Calculated properties

compound; space group; system; method; remark; result; observed
orthorhombic HfSiO4; Cmmm; -; PBEsol; -; "shear modulus (VRH average) 138.1 GPa; Hill-averaged Young's modulus 351.7 GPa"; HfSiO4 (I41/amd): Young's modulus 297 GPa (powder, nanoindentation)
orthorhombic Pd2As; Cmc21; +1.5% biaxial strain parallel to (001); PBE; -; atomic volume 16.2 Å3/atom; unstrained Pd2As (Cmc21): volume 14.98 Å³/atom (diffraction)
MgMo4Al; C2/m; +1.2% biaxial strain in the (001) plane; r2SCAN; -; atomic volume 16.4 Å3/atom; -
tetragonal Sn2BiNbO6; P4/mmm; -; PBE; -; density of states within about 0.2 eV of the Fermi energy 0.232 states/eV per atom; -
Ti3Mo3Al2C4; P-3m1; -; PBEsol; -; atomic volume 12.3 Å3/atom; -
monoclinic AlNbO4; -; -1.2% uniaxial deformation along [100]; LAK; -; "strain energy 1.507 meV atom⁻¹; axial stress under uniaxial loading (tensile positive) -2.863 GPa"; -
rhombohedral In4BAsSb4; R3m; -; PET-OMAD-S (machine-learned potential); -; "elastic constant C44 19.46 GPa; ν_H 0.313; Vickers hardness (empirical model) 3.143 GPa; longitudinal wave velocity of the polycrystalline aggregate 3.649 km s⁻¹; v_t (polycrystal) 1.903 km s⁻¹; Debye temperature (elastic) 204.4 K"; -
tetragonal Li2Mn2PAs; P4mm; -; PBE; -; "crystal density 4.081 g/cm3; average nearest-neighbor distance 2.478 angstrom; unit-cell edge length a 3.852 angstrom; c-axis lattice parameter 6.297 angstrom; avg. NN distance at the Li site (13 neighbors) 2.991 angstrom"; -
Pb2SnTiO6; P4/mmm; -; PBEsol; -; calculated electronic band gap 2.29 eV; -
Sn2ZrTiO6; R3m; -; PBE; doubtful: it includes the strain energy of another functional's geometry; total-energy difference E − E_P4/mmm -110.9 meV atom⁻¹; -
trigonal Pb2CdSeTe2; P-3m1; -; r2SCAN+SOC; doubtful: the gap is so narrow that the bands may be inverted; orientationally averaged effective hole mass (harmonic average) 0.220 m_e; -
tetragonal ZrMoRu2N2; P4mm; -; PBEsol; -; density of states within about 0.2 eV of the Fermi energy 0.772 states/eV per atom; -
tetragonal LaNi2Ge2; I4/mmm; under uniaxial strain of +1% in the [001] direction, other dimensions fixed; PET-OMat-S (machine-learned potential); without LO-TO splitting; ω_max(Γ) 230 cm^-1; -
monoclinic Ga4PSb2As; Pm; -; PBEsol; -; "crystal density 5.282 g/cm3; average nearest-neighbor distance 2.451 angstrom; unit-cell edge length a 5.791 angstrom; lattice parameter b 4.126 angstrom; c-axis lattice parameter 8.267 angstrom; lattice parameter β (conventional cell) 90.04 °"; -
tetragonal NaCuClI; P4/mmm; -; MACE-MPA-0 (machine-learned potential); -; atomic volume 25.6 Å3/atom; -
HfZrO4; P-4m2; +2% biaxial strain in the (001) plane, other dimensions held; PBEsol; without LO-TO splitting; ω_max(Γ) 630 cm^-1; -
Cu2InGaO4; P2/m; -; PW91; -; heat of formation -1.20 eV atom⁻¹; -
rhombohedral Pb2CuO2Br; R-3m; -; PBE+U; -; minimum optical phonon frequency ω_min at the Γ point (imaginary modes negative) 28.94 cm^-1; -
Ni3Co3Sn2; Pmm2; -; PBEsol; -; "crystal density 9.867 g/cm3; average nearest-neighbor distance 2.511 angstrom; unit-cell edge length a 4.194 angstrom; lattice parameter b 5.250 angstrom; c-axis lattice parameter 4.512 angstrom; avg. NN distance at the Co site (12 neighbors) 2.596 angstrom"; -
tetragonal Na2HgO2; I4/mmm; +1.2% [100]/[001] shear strain; PBE; without LO-TO splitting; ω_max(Γ) 596 cm^-1; -
monoclinic BiSb3Se2Te4; Cm; -; PET-MAD-S 1.6+D3(BJ) (machine-learned potential); -; atomic volume 31.4 Å3/atom; -
In4P3As; Cm; -; r2SCAN; -; "minimum first-shell distance around In 2.552 angstrom; longest In bond length in the first coordination shell 2.630 angstrom"; -
monoclinic Hf3Zr3SiC2N3; Cm; +1.6% equibiaxial strain in (001), other strain components zero; MS2; -; calculated electronic band gap 0.00 eV; -
monoclinic NbCr2RuCN; Pm; +2% equibiaxial strain in (001), other strain components zero; PBE; -; calculated electronic band gap 0.00 eV; -